Calculated properties

[r2SCAN+rVV10] ScTeCl, sheet, on the lattice of GaTeCl: ionization potential (IP) = 7.43 eV
[DFT (PBE)] MnPtAl₄ in I422, no. 97, lattice fixed to that of MnCuAl₄: electronic DOS in a window of about ±0.2 eV centered on the Fermi energy = 0.457 states/eV per atom, largest atomic spin magnetic moment = 1.737 Bohr magnetons
[MS2] NbO₂, 2D sheet: vacuum work function = 7.05 eV
[DFT (PBE)] InGaO₃ in Pnma, no. 62, lattice fixed to that of ScGaO₃: mean nearest-neighbour distance = 2.004 Å, mean distance between the indium site and the 6 closest atoms = 2.227 Å
[DFT (PBEsol)] SnSi₂ in P-3m1, no. 164, lattice fixed to that of GeSi₂: mean nearest-neighbour distance = 2.342 Å, mean distance between the tin site and the 4 closest atoms = 2.593 Å
[DFT (r2SCAN)] ZrPN₃ in Amm2, no. 38, lattice fixed to that of TiPN₃: mean nearest-neighbour distance = 1.667 Å, mean distance between the zirconium site and the 5 closest atoms = 2.023 Å
[DFT (PBEsol)] ordered Hf₀.₅Ti₀.₅GeO₄ in C2/m, no. 12, under biaxial strain of +2% in the (010) plane, other dimensions fixed: calculated band gap = 1.34 eV
[rVV10] WP in P-6m2, no. 187, uniaxial [11-20] strain of +2%: mean atomic volume = 15.1 Å^3/atom [expt.: unstrained WP (Pnma): volume 14.39 Å³/atom (diffraction)]